crystal & space group & theory & result & experiment \\
\hline
B2 caesium bromide & - & rev-vdW-DF2 & isotropic shear modulus 10.3 GPa; Young's modulus (isotropic average) 25.5 GPa; isotropic Poisson's ratio 0.242; second-order elastic constant C$_{11}$ 31.6 GPa; second-order elastic constant C$_{12}$ 8.8 GPa; second-order elastic constant C$_{13}$ 8.8 GPa & shear modulus 8.8 GPa, Young's modulus 23 GPa (cubic, 293 K, polycrystal average from single-crystal data), Poisson's ratio 0.27, C11 30.63 GPa (CsCl type, single crystal, 298 K, adiabatic), C12 8.07 GPa (CsCl type, single crystal, 298 K, adiabatic) \\
hexagonal Au1 Ge1 Y1 & #186 & r2SCANh & a 4.416 Å; c 7.394 Å & a = 4.406, c = 7.301 Å (single crystal, 295 K, single-crystal X-ray diffraction) \\